When Ti5Co11 in P4mm is calculated with DFT-PBEsol, the cell volume per atom is 12 A^3/atom.
When Hf2CN in R-3m, No. 166 (+3% biaxial strain in the (11-20) plane) is calculated with DFT-PBE, the cell volume per atom is 13 A^3/atom.
We ran DFT-PBEsol on PbSi7C4Ge4 in P3m1, No. 156 and found that its cell volume per atom is 16 A^3/atom.
When Zn2HgSeTe2 in I-4m2, No. 119 is calculated with PET-OMAD-S (machine-learned potential), the cell volume per atom is 28 A^3/atom.
When tungsten trisulphide (WS3) in P6/mmm, No. 191 is calculated with optB88-vdW, the cell volume per atom is 28 A^3/atom.
When rhombohedral BiFeO3 in R3c is calculated with MACE-MPA-0 (machine-learned potential), the cell volume per atom is 13 A^3/atom. In experiments on it, the volume is 12.46 Å³/atom (298 K, diffraction).
When CdZn3O4 in Cm is calculated with MACE-MPA-0 (machine-learned potential), the cell volume per atom is 13 A^3/atom.
We ran AM05 on TaNbN2 in Pmm2, No. 25 (at 1.5 GPa) and found that its cell volume per atom is 11 A^3/atom.
When NaBiSeTe in P3m1, No. 156 is calculated with MACE-MPA-0 (machine-learned potential) (remark: doubtful: it relaxed to a cell whose proportions differ from the given one's by over 8%), the cell volume per atom is 38 A^3/atom.
We ran PBEsol+D3 on PbSi4C5 in R3m, No. 160 and found that its cell volume per atom is 12 A^3/atom.
When Bi2ScAlO6 in P4/mmm is calculated with DFT-PBE, the cell volume per atom is 12 A^3/atom.
We ran DFT-PBEsol on 14H-silicon carbide in P3m1, No. 156 and found that its cell volume per atom is 10 A^3/atom. As measured, it has a volume of 10.35 Å³/atom (diffraction).
When spinel MgRh2O4 is calculated with DFT-PBE, the cell volume per atom is 11 A^3/atom. In the lab, it shows a volume of 11.08 Å³/atom (diffraction).
When Hf2TiRuN4 in Pmmm, No. 47 is calculated with SCAN, the cell volume per atom is 11 A^3/atom.
When Nb3CN2 in C2/m, No. 12 (-1.5% biaxial strain in the (001) plane) is calculated with PET-OMAD-S (machine-learned potential), the cell volume per atom is 11 A^3/atom.
We ran PET-OMat-S (machine-learned potential) on MoCrC2 in P63/mmc, No. 194 (-1% biaxial strain in the (0001) plane) and found that its cell volume per atom is 9 A^3/atom.